First-principles data

We ran r2SCAN+D3 on A15-type V3Ge and found that its unit-cell parameter a is 4.706 Å. In experiments on it, a = 4.769 Å (beta-W type (A15), X-ray diffraction).
When cubic titanium(IV) bromide is calculated with r2SCAN meta-GGA, the V/N is 38.9 A^3/atom. Measurements on TiBr4 (Pa-3) find a volume of 35.67 Å³/atom (diffraction).
When Bi2MnTe4 [R-3m] is calculated with DFT-LDA, the Mn spin moment is 3.99 μ_B. Experiment gives Bi2MnTe4 (R-3m) an ordered moment of 4.04 μB (for Mn, 10 K, neutron powder diffraction).
We ran r2SCAN+D4 on orthorhombic dicalcium germanide and found that its V/N is 27.6 A^3/atom. In the lab, Ca2Ge (P63mc) shows a volume of 31.39 Å³/atom (diffraction).
When cubic uranium(II) oxide [Fm-3m, no. 225] is calculated with HSE06+D3, the calculated bandgap is 0.00 eV.
When Na2MoO4 [Fd-3m] is calculated with vdW-DF-cx, the formation energy is -2.13 eV/atom. Experimentally, it has a formation enthalpy of -364 kcal/mol, or -2.25 eV/atom (298 K).
When spinel tritin tetranitride [Fd-3m, no. 227] is calculated with PET-OMAD, Reuss's bound at 300 K, on a structure that the potential relaxed and DFT didn't, the bulk modulus B0 is 167 GPa. Experimentally, it has a bulk modulus of 149 GPa (γ, spinel, equation of state).
When rhombohedral tetraboron carbide is calculated with DFT (PBE), the G (polycrystalline average) is 176 GPa, the tensile modulus (isotropic) is 420 GPa, the isotropic Poisson ratio ν is 0.191, the stiffness matrix element C11 is 498 GPa, the stiffness matrix element C12 is 114 GPa and the stiffness matrix element C13 is 73.2 GPa. When it is measured, the shear modulus is 187 GPa (ceramic), the Young's modulus is 448 GPa (ceramic, hot pressed) and the Poisson's ratio is 0.17 (ceramic, density 2.52 g/cm3).
When rock-salt europium monotelluride is calculated with r2SCAN+rVV10 (remark: the same as its TO mode, since it is a metal in this method), the Γ-point LO phonon wavenumber is 116 cm^-1. In experiments on EuTe (phase not stated), the zone-centre LO phonon is 145 cm⁻¹ (1.8 K, resonant Raman scattering).
We ran HSE06 hybrid DFT on ErSi2 [P6/mmm] and found that its unit-cell parameter a is 4.051 Å and its c-axis lattice parameter is 3.897 Å. When ErSi2 (P6/mmm) is measured, a = 3.79, c = 4.085 Å (AlB2 type).
When Ti2LiO4 spinel is calculated with revPBE+D3 (remark: without LO-TO splitting), the maximum zone-center phonon frequency (no LO-TO splitting) is 635 cm^-1. In experiments on Ti2LiO4 (Fd-3m), the highest zone-centre phonon is 625 cm⁻¹ (at 294 K, by Raman scattering, on a single-crystalline film).
We ran HLE17 on monoclinic Cu2PbO2 [C2/c, no. 15] (on the r2SCAN structure) and found that its calculated direct gap Eg^dir is 1.33 eV. In experiments on it, the band gap is 1.7 eV (powder, optical measurement).
When cubic silicon diphosphate [Pa-3, no. 205] is calculated with r2SCANh, the maximum phonon frequency at Γ with the non-analytical term correction is 1381 cm^-1.
We ran LC-ωPBE on monoclinic Nb3Se5Cl7 [P21/m, no. 11] (on the r2SCAN+rVV10 structure) and found that its calculated bandgap is 6.99 eV. In the lab, it shows a band gap of 1.49 eV (monoclinic, 300 K).
We ran r2SCAN meta-GGA on rhombohedral InNaSe2 [R-3m, no. 166] and found that its formation energy is -1.01 eV/atom.
We ran revTPSS on L12 AuCu3 and found that its stiffness matrix element C33 is 221 GPa, its stiffness matrix element C44 is 90.2 GPa and its stiffness matrix element C66 is 90.2 GPa. In experiments on it, the C44 is 66.3 GPa (fcc, single crystal, ordered).
We ran optB88-vdW on triclinic tungsten(VI) oxytetrafluoride [P-1, no. 2] and found that its V/N is 14.3 A^3/atom. Experiment gives WOF4 (C2/m) a volume of 14.86 Å³/atom (diffraction).
When monoclinic Rb4GeP4S12 [C2/c, no. 15] is calculated with r2SCAN0, the V/N is 28.4 A^3/atom. As measured, it has a volume of 27.35 Å³/atom (293 K, diffraction).
We ran RPBE on monoclinic dicesium carbonate [P21/c, no. 14] and found that its unit-cell parameter a is 6.403 Å, its b is 10.908 Å, its c-axis lattice parameter is 8.584 Å and its angle between the a and c axes is 90.30 °.
We ran DFT (PBEsol) on calcite-type FeBO3 [R-3c] and found that its Fe spin moment is 3.62 μ_B. Experiment gives it an ordered moment of 4.7 μB (for Fe, 77 K).
When monoclinic SmNaP2S6 [P21/c, no. 14] is calculated with DFT (PBEsol), the unit-cell parameter a is 11.589 Å, the b is 7.301 Å, the c-axis lattice parameter is 10.954 Å and the angle between the a and c axes is 112.00 °.
When lawrencite (FeCl2) [R-3m] (on the r2SCAN+U+rVV10 structure) is calculated with r2SCAN+U+rVV10 with independent particles and HSE06's gap, the high-frequency dielectric constant is 3.58.
We ran rev-vdW-DF2 on MnP-type PdGe [Pnma] and found that its unit-cell parameter a is 5.811 Å, its b is 3.577 Å and its c-axis lattice parameter is 6.275 Å. Measurements on it find a = 5.782, b = 3.481, c = 6.259 Å (diffraction, on the paper's own axes).
When Zr2SnC MAX phase [P63/mmc] is calculated with RPBE, the V/N is 18.5 A^3/atom.